Computed values

We ran r2SCANh on double perovskite cesium sodium bismuth chloride (geometry optimized at the r²SCAN+rVV10 level) and found that its calculated least direct gap is 4.97 eV.
We ran HSE on Rb(H2SeO3)(HSeO3) in P212121 (on the r2SCAN structure) and found that its calculated least direct gap is 5.71 eV. Experiment gives it an optical gap of 4.84 eV (single crystal, 293 K, optical absorption edge).
We ran G0W0 from r2SCAN on Tl6SeI4 in P4/mnc (on the r2SCAN+rVV10 structure) and found that its calculated least direct gap is 2.48 eV. Experimentally, it has a band gap of 1.86 eV (tetragonal, direct).
When Na2SiO3 in Cmc21 is calculated with GGA-PBE, the calculated least direct gap is 4.14 eV.
We ran r2SCAN+rVV10 on Mn2Mo3O8 in P63mc and found that its calculated least direct gap is 1.10 eV.
When spinel manganese thiochromite is calculated with revTPSS, the calculated least direct gap is 0.50 eV.
When antimony telluroiodide (SbTeI) in C2/m (geometry optimized at the r²SCAN+rVV10 level) is calculated with mBJ, the calculated least direct gap is 1.42 eV.
When Tl<sub>4</sub>Ta<sub>2</sub>S<sub>11</sub> in P-1 (geometry optimized at the r²SCAN+rVV10 level) is calculated with DD-RSH-CAM with spin-orbit coupling, the calculated least direct gap is 2.44 eV.
We ran HISS on SrSn<sub>2</sub>Se<sub>4</sub> in Fdd2 (geometry optimized at the r²SCAN+rVV10 level) (remark: it relaxed far from the starting structure) and found that its calculated least direct gap is 2.15 eV.
We ran LC-ωPBE on cotunnite (PbCl2) in Pnma (on the r2SCAN+rVV10 structure) and found that its calculated least direct gap is 9.85 eV. In experiments on it, the band gap is 4.88 eV (orthorhombic, 298 K).
We ran optB88-vdW on Bi2Mo2O9 in P21/c and found that its calculated least direct gap is 2.69 eV. In the lab, it shows an optical gap of 2.7 eV (direct transition assumed, diffuse reflectance Tauc plot).
When α-K<sub>2</sub>Hg<sub>3</sub>Sn<sub>2</sub>S<sub>8</sub> is calculated with r2SCAN0, the calculated least direct gap is 3.87 eV.
When NaV<sub>2</sub>O<sub>4</sub> in C2/c is calculated with r2SCAN+rVV10, the calculated least direct gap is 0.25 eV.
When rock-salt SrTe in Fm-3m is calculated with HSE06+D3, the calculated least direct gap is 3.17 eV. When it is measured, the smallest direct gap is 3.6 eV (optical spectroscopy).
When AgBiP<sub>2</sub>Se<sub>6</sub> in R-3 (geometry optimized at the r²SCAN+rVV10 level) is calculated with HISS, the calculated least direct gap is 2.35 eV. As measured, it has a smallest direct gap of 1.67 eV (at 20 K, by thermoreflectance, on a thin flake).
We ran PBE0 on BaEr<sub>2</sub>ZnO<sub>5</sub> in Pnma (remark: 4f levels left out) and found that its calculated least direct gap is 5.45 eV.